Computed values

CdP4 (P21/c)
functional: PBEsol
E_f: -0.08 eV/atom

monoclinic sodium hydroxide (P21/m), ε_biax = +1.5% in the (010) plane
functional: HSE06@PBE
computed minimum direct band gap: 4.726 eV

HfZrO4 (Pc), -0.8% biaxial strain in the (001) plane
functional: PBEsol
computed minimum direct band gap: 4.166 eV

Nb4C3 (R-3m)
functional: MACE-MPA-0 (machine-learned potential)
volume: 12.6 Å³/atom

zirconium monochloride (R-3m)
functional: PBE+D2
average band velocity magnitude at EF: 2.332 10⁵ m/s

molybdenum diarsenide (I4/mmm)
functional: vdW-DF-C09
volume: 16.3 Å³/atom
lab value: MoAs2 (C2): volume 16.77 Å³/atom (diffraction)

L10 PtZn, ε_biax = +1% in the (001) plane
functional: SevenNet-l3i5 (machine-learned potential)
volume: 14.8 Å³/atom
lab value: unstrained PtZn (P4/mmm): volume 14.40 Å³/atom (diffraction)

Sn3GeSe8 (P2/m), -1% uniaxial strain along [100]
functional: PBE+D3(BJ)
remark: doubtful: the gap is so narrow that the bands may be crossed or inverted
computed minimum direct band gap: 0.296 eV

Hg4S2SeTe (P3m1)
functional: LDA
E_f: -0.19 eV/atom

bismuth (Fmmm)
functional: PBE+D3
volume: 33.8 Å³/atom
lab value: Bi (R-3m): volume 35.39 Å³/atom (diffraction)

MnVAsP (P3m1), at 1.5 GPa
functional: PBEsol
a: 3.182 angstrom
lattice parameter c: 6.103 angstrom
ρ_calc: 6.570 g/cm3
average nearest-neighbour interatomic distance: 2.342 angstrom
shortest V nearest-neighbour distance: 2.383 angstrom
largest V–ligand distance in the first coordination shell: 2.478 angstrom

EuGe2-type barium disilicide, ε_biax = -4.5% in the (0001) plane
functional: PBE
lowest optical phonon frequency at Γ (imaginary shown as negative): 135.2 cm⁻¹